{"formula": "tetragonal Zn5S2SeTe2", "sg": "I-4m2, #119", "xc": "HISS", "theoretical E_g (direct) [eV]": 2.310}
{"formula": "orthorhombic InAgS2", "case": "(100) face, 7.0 Å thick film", "xc": "HSE06 hybrid DFT", "theoretical E_g (direct) [eV]": 2.142, "experiment": "bulk InAgS2 (Pna21): band gap = 1.94 eV (powder, diffuse reflectance)"}
{"formula": "Mg2Cd3S4Se", "sg": "R3m", "case": "(11-20) surface, 4.1 Å film", "xc": "MS-PBEl", "theoretical E_g (direct) [eV]": 2.709}
{"formula": "trigonal SnB2O3F2", "sg": "P31m, #157", "xc": "HISS", "theoretical E_g (direct) [eV]": 6.491}
{"formula": "orthorhombic AuRbCsP", "sg": "Ama2, #40", "xc": "N12-SX", "theoretical E_g (direct) [eV]": 1.496}
{"formula": "rhombohedral LaCaAsSe", "sg": "R3m, #160", "case": "(11-20) face, 6.4 Å thick film", "xc": "HISS", "theoretical E_g (direct) [eV]": 1.013}
{"formula": "ScCuOS", "sg": "P4/nmm", "case": "(101) surface, 13.2 Å film", "xc": "r2SCAN meta-GGA", "remark": "doubtful: the cells may differ in a second way, such as a distortion that only some of them made, so their differences needn't come from the stated change", "theoretical E_g (direct) [eV]": 1.757}
{"formula": "orthorhombic BiGaSr", "sg": "Pnma, #62", "case": "(100) face, 12.5 Å thick film", "xc": "GGA-PBEsol", "remark": "doubtful: the gap is so narrow that the bands may be crossed or inverted", "theoretical E_g (direct) [eV]": 0.128}
{"formula": "monoclinic InAgSeTe", "sg": "Cc, #9", "case": "(010) face, 13.3 Å thick film", "xc": "sX-LDA", "theoretical E_g (direct) [eV]": 1.361}
{"formula": "orthorhombic PtS2", "sg": "Pbca, #61", "case": "two-dimensional structure, 3L", "xc": "rev-vdW-DF2", "theoretical E_g (direct) [eV]": 1.451}
{"formula": "monoclinic HfH2Se2", "sg": "C2/m, #12", "xc": "DFT-LDA", "theoretical E_g (direct) [eV]": 1.361}
{"formula": "monoclinic Zr2SSe2Te", "sg": "Cm, #8", "xc": "HSE06+D3(BJ)", "theoretical E_g (direct) [eV]": 0.449}